Q: What does rVV10 give for PbRu₂NbO₆ (P4/mmm)?
A: The electronic density of states at the Fermi level N(E_F) is 0.752 states/eV per atom, the spin polarization ratio near the Fermi energy is -22.22 % and the maximum site-projected spin moment is 0.181 μ_B.

Experimentally, unstrained EuZn2Ge2 (I4/mmm) has a saturation moment per atom of 1.32 μB (powder, in a saturating field, 2 K, magnetization at 5.5 T).
Task: estimate the PBEsol result for EuZn₂Ge₂ (P4/nmm) ((110) biaxial strain, ε = +3%).
Answer: magnetization M 1.38 μB per atom

When RbI (rocksalt, Fm-3m) is measured, the band gap is 6.1 eV.
Q: What does GW (G0W0 from PBEsol) give for B2 RbI?
A: The calculated E_gap is 5.49 eV.

Q: What does PBEsol give for ordered Cd₀.₅Zn₀.₅S (P3m1) ((112̄0) biaxial strain, ε = +3%)?
A: The electron effective mass is 0.13 m₀.

Q: What does revTPSS give for TiZr₂Ta₅Si₄ (Cmm2) (remark: doubtful: it includes the strain energy of another functional's geometry)?
A: The E_form is -0.71 eV atom⁻¹.

Q: What does r²SCAN+D3(BJ) give for Be₃MgO₄ (I4̄2m) ((100) biaxial strain, ε = -0.5%)?
A: The calculated E_gap is 6.73 eV.

Q: What does PET-MAD-S 1.6 (machine-learned potential) give for PbSnO₃ (Amm2) (ε_biax = +2.25% in the (010) plane, all other strains zero)?
A: The strain energy per atom is 13.18 meV/atom and the direction-averaged in-plane stress σ_ip (positive for tension) is 6.351 GPa.

Task: estimate the Stillinger-Weber (force field) result for Zn6S5Se (P3m1) (+1.5% biaxial strain in the (0001) plane).
Answer: mean atomic volume 20.6 Å^3/atom

Q: What does PET-OMat-S (machine-learned potential) give for Co₄Ni₃Cu (Pmmm) (+1.5% uniaxial strain parallel to [010])?
A: The strain energy per atom is 1.317 meV/atom and the uniaxial stress (+ tensile, − compressive) is 2.584 GPa.

Task: estimate the PBEsol result for SnZrO₃ (Pm3̄m).
Answer: mean atomic volume 14.1 Å^3/atom

Task: estimate the PBE+D3(BJ) result for ordered PtS₀.₅Se₀.₇₅Te₀.₇₅ (P3m1) (remark: doubtful: it relaxed to a cell whose proportions differ from the given one's by over 8%).
Answer: density of electronic states g(E) within roughly 0.4 eV on either side of the Fermi level 0.323 states/eV per atom

Q: What does PBE give for GeSi₃C₃Sn (P3m1)?
A: The E_form is 0.33 eV atom⁻¹.